First-principles data

Q: What does DFT-r2SCAN give for monoclinic Na₂BiNpO₆ (P2₁/c, #14)?
A: The average Bader volume of Na is 8.6 Å^3, the average Bader volume of Bi is 17.5 Å^3, the average Bader volume of Np is 13.3 Å^3 and the average Bader volume of O is 15.5 Å^3.

Q: What does DFT-r2SCAN give for monoclinic Sc₆BiP₂S₃ (C2/m, #12)?
A: The interband contribution to ε2 at 3 eV is 8.9 and the interband contribution to ε2 at 5 eV is 7.6.

Task: estimate the r2SCAN+rVV10 result for monoclinic KEuPSe₄ (P2₁/m, #11).
Answer: cell volume per atom 28 Å3/atom
Measurements on it find a volume of 29.30 Å³/atom (173 K, diffraction).

Q: What does r2SCAN+U give for trigonal TlMnPuBr₆ (P-31c, #163)?
A: The Vzz(Br) is -12.3 ×10²¹ V/m², the EFG asymmetry (Br) is 0.32, the size of the Br NMR quadrupolar coupling CQ is 91.8 MHz and the highest zero-field quadrupole resonance frequency of the Br nuclei is 46.7 MHz.

Task: estimate the DFT-r2SCAN result for monoclinic NbSbO₄ (Cm, #8).
Answer: hole mass 3° off the c-axis 0.93 m_e, effective hole mass parallel to b 3.9 m_e and hole eff. mass (3° from bc-plane normal) 17 m_e

Task: estimate the DFT-r2SCAN result for hexagonal CaB₂O₄ (calcium metaborate) (P6₃, #173).
Answer: energy above the convex hull 29 meV/atom, cohesive energy 6.60 eV per atom and crystal density 3.34 g/cc
As measured, CaB2O4 (calciborite, Pccn) has a density of 2.88 g/cm³ (measured specific gravity).

Q: What does r2SCAN+U give for orthorhombic V₃F₁₀ (Pmma, #51)?
A: The 3d-projected electron count per V site in the occupied bands is 2.8, the barycentre of the filled part of the V 3d band referenced to the Fermi energy is -3.27 eV, the 2p-projected electron count per F site in the occupied bands is 5.6 and the barycentre of the filled part of the F 2p band referenced to the Fermi energy is -4.94 eV.

Q: What does DFT-r2SCAN give for orthorhombic CaPtAl₄ (Cmcm, #63)?
A: The C11 is 170 GPa, the C12 is 32.8 GPa, the C13 is 70.7 GPa, the C22 is 173 GPa, the C23 is 49.5 GPa and the C33 is 116 GPa.

Task: estimate the DFT-HSE06 result for monoclinic K₆U₅O₁₅(AsO₄)₂ (P2₁/c, #14).
Answer: calculated band-gap energy 3.8 eV

Task: estimate the r2SCAN+U result for cubic Ba₂MnPoO₆ (Fm-3m, #225).
Answer: largest magnetic moment from the spin density integrated over an atomic sphere 2.85 μB

Task: estimate the DFT-r2SCAN result for orthorhombic Lu₃Ge₄ (Cmcm, #63) (remark: metallic, and in good metals electrons carry most of the heat).
Answer: B/G 1.49, speed of sound (longitudinal) 4.17 km s⁻¹, speed of sound (transverse waves) 2.48 km s⁻¹, average speed of sound 2.74 km s⁻¹, θD 298 K and minimum lattice thermal conductivity κ_min 0.67 W/mK

Q: What does r2SCAN+rVV10 shifted to the HSE06 gap give for monoclinic Tl₂SmErS₄ (P2/m, #10)?
A: The refractive index in the long-wavelength limit is 2.59, the electronic dielectric constant is 6.69, the n(589 nm) is 2.77, the long-wavelength Δn is 0.070, the optical birefringence at 589 nm is 0.088 and the direct absorption edge (α = 1 μm⁻¹) is 3.15 eV.